Computed values

| Compound | Symmetry | System | Theory | Remark | Result | experiment |
|---|---|---|---|---|---|---|
| VGe<sub>2</sub> | I4/mmm, no. 139 | - | DFT-r2SCAN | - | Debye temperature from elastic wave velocities 527.3 K | - |
| SnGe<sub>12</sub>Si<sub>3</sub> | P3m1, no. 156 | - | DFT-HSE06 | - | theoretical min. direct gap 0.194 eV | - |
| Y<sub>2</sub>ZnAl<sub>3</sub> | P6<sub>3</sub>/mmc, no. 194 | - | PET-OMAD-S (machine-learned potential) | - | ΔH<sub>f</sub> -0.5 eV/atom | - |
| AuAg<sub>2</sub>Zn | I-4m2, no. 119 | - | DFT-PBEsol | - | density of states N(E) averaged over approximately E<sub>F</sub> ± 0.2 eV 0.277 states/eV per atom; mean carrier speed at the Fermi energy 12.75 10⁵ m/s; polycrystalline shear modulus in the Voigt-Reuss-Hill approximation 22.89 GPa; modulus of elasticity (Hill average) 64.89 GPa; elastic stiffness coefficient c<sub>11</sub> 140.3 GPa; elastic stiffness coefficient c<sub>12</sub> 130.8 GPa | - |
| Ca<sub>2</sub>Nb<sub>2</sub>O<sub>7</sub> | C2/m, no. 12 | - | optB86b-vdW | doubtful: it includes the strain energy of another functional's geometry | ΔH<sub>f</sub> -3.1 eV/atom | Ca2Nb2O7 (P21): formation enthalpy = -3346 kJ/mol (298.15 K) |
| NbTaW<sub>2</sub>Mo<sub>4</sub> | P4/mmm, no. 123 | - | DFT-PBEsol | - | elastic stiffness coefficient c<sub>33</sub> 478.4 GPa; elastic stiffness coefficient c<sub>44</sub> 98.29 GPa; Poisson's ratio (Voigt–Reuss–Hill average) 0.308; longitudinal sound speed in the polycrystalline material 5.665 km s⁻¹; aggregate shear-wave velocity V<sub>S</sub> 2.986 km s⁻¹; Debye temperature from elastic wave velocities 395.4 K | - |
| KGdTe<sub>2</sub> | R-3m, no. 166 | +0.8% uniaxial strain along [0001] | DFT-r2SCAN | - | theoretical VBM–CBM gap 1.4 eV | - |
| In<sub>2</sub>AlGaP<sub>2</sub>Sb<sub>2</sub> | Pm, no. 6 | - | DFT-HSE06 | - | average distance from Ga to its 4 nearest neighbors 2.526 Å; average distance from Al to its 4 nearest neighbors 2.544 Å | - |
| TaZn<sub>5</sub> | P-62m, no. 189 | - | DFT-HSE06 | - | ΔH<sub>f</sub> 0.2 eV/atom | - |
| AgIn5 | P-62m | - | DFT-HSE06 | doubtful: it relaxed to a cell whose proportions differ from the given one's by over 8% | ΔH<sub>f</sub> 0.0 eV/atom | - |
| BePbSSe | R3m | - | DFT-HSE06 | - | theoretical min. direct gap 2.818 eV | - |
| MoRu<sub>2</sub>Cu | I4/mmm, no. 139 | - | DFT-PBEsol | - | ΔH<sub>f</sub> 0.2 eV/atom | - |
| Cs<sub>2</sub>Mg<sub>2</sub>SnTe<sub>4</sub> | C2/m, no. 12 | - | DFT (LDA) | - | hole effective mass (harmonic mean over directions) 0.726 m_0 | - |
| AlInO<sub>2</sub>Cl<sub>2</sub> | Pmm2, no. 25 | - | SevenNet-l3i5+D3(BJ) (machine-learned potential) | - | lowest zone-center optical phonon frequency (negative if imaginary) 57.99 cm-1 | - |
| BiAsTe<sub>2</sub>S | P2/m, no. 10 | - | DFT (LDA) | - | lowest zone-center optical phonon frequency (negative if imaginary) 40.88 cm-1 | - |
| B<sub>3</sub>PAsSb | Imm2, no. 44 | at 9 GPa | B1WC | - | theoretical VBM–CBM gap 1.3 eV | - |
| Ca<sub>3</sub>Sr<sub>3</sub>As<sub>4</sub>P<sub>2</sub> | P-62m, no. 189 | - | MACE-MPA-0 (machine-learned potential) | - | lowest zone-center optical phonon frequency (negative if imaginary) 47.44 cm-1 | - |
| CaPt<sub>3</sub>P | P4mm, no. 99 | - | DFT (LDA) | - | average volume per atom 17 Å3/atom | - |
| BaSb<sub>2</sub>O<sub>6</sub> | P4/mmm, no. 123 | - | PET-OMAD-S (machine-learned potential) | without LO-TO splitting | highest Γ-point phonon frequency 860 cm-1 | - |
| MgHgZn<sub>2</sub>Te<sub>4</sub> | P3m1, no. 156 | - | DFT-r2SCAN | - | average volume per atom 32 Å3/atom | - |
| Sn<sub>4</sub>GeTe<sub>5</sub> | I4, no. 79 | - | DFT-PBEsol | - | lowest zone-center optical phonon frequency (negative if imaginary) 28.52 cm-1 | - |
| Ga2Al3N5 | R3m | - | r2SCAN0 | - | theoretical min. direct gap 5.087 eV | Ga2Al3N5 (alloy, P63mc): band gap = 5.0 eV (film, 10 K, band-edge photoluminescence peak) |
| Na<sub>2</sub>LiAg<sub>3</sub>C<sub>6</sub> | R32, no. 155 | - | DFT-HSE06 | - | ΔH<sub>f</sub> 0.4 eV/atom | - |
| Ti<sub>4</sub>NiCu<sub>3</sub> | P4mm, no. 99 | - | DFT-r2SCAN | - | average volume per atom 14 Å3/atom | - |